[PBE0@PBE] AlTaO4 [No. 119], -3% (001) biaxial strain: calculated band gap = 4.84 eV
[DFT (r2SCAN)] Zr2Ti3N5 [C2/m], +1.5% biaxial strain in the (001) plane: density of states N(E) averaged over approximately EF ± 0.2 eV = 0.421 states/eV per atom
[SevenNet-0 (machine-learned potential)] TaVN2 [No. 174], uniaxially strained by -1.5% along [1-100]: strain energy Es = 0.360 meV atom⁻¹, σ (uniaxial, tension positive) = -0.759 GPa
[B3LYP] In3GaTe2Se2 [P3m1]: calculated band gap = 1.00 eV
[GLLB-SC] ordered Ge1.5Si1.5N4 [No. 6]: hole effective mass (harmonic mean over directions) = 1.449 m0
[PBE+D3(BJ)] SnSiO4 [F222], -2% biaxial strain in the (001) plane (remark: doubtful): hole effective mass (harmonic mean over directions) = 2.055 m0
[DFT (PBEsol)] ordered Ge0.5Si0.5C [No. 156]: static dielectric constant = 10.8
[PBEsol+U] FeGaO3 [No. 155]: calculated smallest direct gap = 2.576 eV; vs experiment: FeGaO3 (rhombohedral, R3c): band gap 2.26 eV (film, nanostructure, UV-vis absorption)
[DFT (PBEsol)] Ni2AgAl2 [No. 166]: density of states N(E) averaged over approximately EF ± 0.2 eV = 0.512 states/eV per atom, ħω_p (directional average) = 5.143 eV, free-carrier plasma energy in the ab plane = 5.364 eV, free-carrier plasma energy in the c direction = 4.669 eV, mean ρ0 × λ over crystal directions = 10.11 10⁻¹⁶ Ω m², in-plane ρ0 × λ (⊥ c) = 8.948 10⁻¹⁶ Ω m²
[r²SCAN+rVV10] VSe2 [No. 164]: magnetic moment = 0.33 μB/atom
[DFT (PBEsol)] AuLi2AsO4 [P-42m]: ρ = 5.940 g/cm³, mean nearest-neighbour distance = 1.871 Å, cell parameter a = 4.804 Å, cell parameter along the c axis = 4.237 Å, average distance from the O site to its 4 nearest neighbors = 2.018 Å
[DFT (PBEsol)] ScRuFe2O6 [No. 146]: atomic volume = 10.4 A^3/atom